DFT results

WZr4TiN6 [P4mm] by DFT-PBEsol -> volume 11.1 A^3/atom
beryllium telluride [P-3m1] by r²SCAN+rVV10 -> volume 23.7 A^3/atom
B1 lead monosulfide by DFT (LDA) -> volume 25.0 A^3/atom; vs observed: volume 25.91 Å³/atom (150 K, diffraction)
Ba2Au4ZnGaIn2 [C222] by DFT-PBEsol -> volume 23.9 A^3/atom
caesium peroxide [Cmce], +0.75% axial strain in the [010] direction by PET-MAD-S 1.6 (machine-learned potential) -> volume 26.3 A^3/atom; vs observed: unstrained CsO (Immm): volume 26.11 Å³/atom (diffraction)
ZrAu [P4/nmm] by LAK -> volume 21.0 A^3/atom
yttrium oxyselenide [P-3m1] by AM05 -> volume 16.9 A^3/atom
SrCaO2 [I41/amd] by DFT (r2SCAN) -> volume 15.6 A^3/atom
VFeCoSi [F-43m] by DFT-PBEsol -> volume 10.9 A^3/atom
ZrWNb2 [Fm-3m] by DFT (LDA) -> volume 17.2 A^3/atom
LaPdSn [P-62m], +3% axial strain in the [11-20] direction by DFT-PBEsol -> volume 23.5 A^3/atom
NaO2F2 [C2/m] by hybrid DFT (HSE06) -> volume 13.0 A^3/atom
HfRuI2Br4 [C2/m] by DFT (LDA) -> volume 28.8 A^3/atom
Ba2ZnO3 [Immm] by DFT (LDA) -> volume 16.7 A^3/atom; vs observed: Ba2ZnO3 (C2/c): volume 17.36 Å³/atom (diffraction)
ZrTiAg [I4mm], +2% axial strain in the [100] direction by r²SCAN+D3(BJ) -> volume 18.9 A^3/atom
Sn3Ge2Pb [I-4m2] by HISS -> volume 31.0 A^3/atom